Pt4CuAl3 [P4/mmm], on the lattice of Ni4CuAl3; DFT-HSE06; calculated bandgap 0.00 eV
Pd<sub>3</sub>Pt<sub>2</sub> [I4/mmm, tetragonal]; PBEsol+DMFT; calculated bandgap 0.00 eV
θ-MnN [I4/mmm], +1.6% biaxial strain in the (001) plane; DFT-r2SCAN; calculated bandgap 0.00 eV
AlGa<sub>2</sub>PAs<sub>2</sub> [Imm2, orthorhombic]; DFT-HSE06; calculated bandgap 2.04 eV
MoHfS<sub>3</sub>Te [P3m1, trigonal], +1.6% biaxial strain in the (0001) plane, other dimensions held; HSEsol; calculated bandgap 0.00 eV
LiY<sub>3</sub>Mg<sub>2</sub> [P4/mmm, tetragonal]; DFT-HSE06; calculated bandgap 0.00 eV
Ba2Au [R-3m]; LAK; calculated bandgap 0.00 eV
Sr2AlGa3S4Se4 [Pm]; DFT-PBEsol; calculated bandgap 2.35 eV
In<sub>4</sub>ZnMgO<sub>8</sub> [R3m, rhombohedral]; vdW-DF-cx; calculated bandgap 1.28 eV
GeO<sub>2</sub> [Ima2, orthorhombic], +2% uniaxial strain along [100]; DFT-HSE06; calculated bandgap 5.60 eV [lab value: unstrained GeO2 (rutile, P42/mnm): band gap = 4.68 eV (10 K, optical absorption)]
Al<sub>6</sub>IrSi<sub>2</sub> [P-62m, hexagonal]; rVV10; calculated bandgap 0.00 eV
Pb<sub>2</sub>CsF<sub>5</sub> [I4/mmm, tetragonal]; DD-r2SCANH; calculated bandgap 6.43 eV
In<sub>5</sub>As<sub>4</sub>P [Imm2, orthorhombic]; HSEsol; calculated bandgap 0.60 eV
Co<sub>6</sub>MoTi [P4/mmm, tetragonal]; HISS; calculated bandgap 0.00 eV
NaZnCdAlSe3S [P1]; DFT-HSE06; calculated bandgap 2.62 eV
HgPb2Br4 [C2/m]; DFT-HSE06; calculated bandgap 2.10 eV